* Al1 Bi1 Cr2 (P21), (001) biaxial strain, ε = +1%: DFT (LDA) volume 15.5 Å³/atom
* Ge1 O4 Ti1 (P-3m1): DFT-PBEsol volume 22.6 Å³/atom
* K2NiF4-type K2MgF4: PBE+D3(BJ) volume 15.0 Å³/atom
* Ba1 Se3 (P-421m), +3% strain applied along the [100] axis: DFT-PBEsol volume 27.2 Å³/atom; vs measured: unstrained Ba1 Se3 (P-421m): volume = 28.15 Å³/atom (diffraction)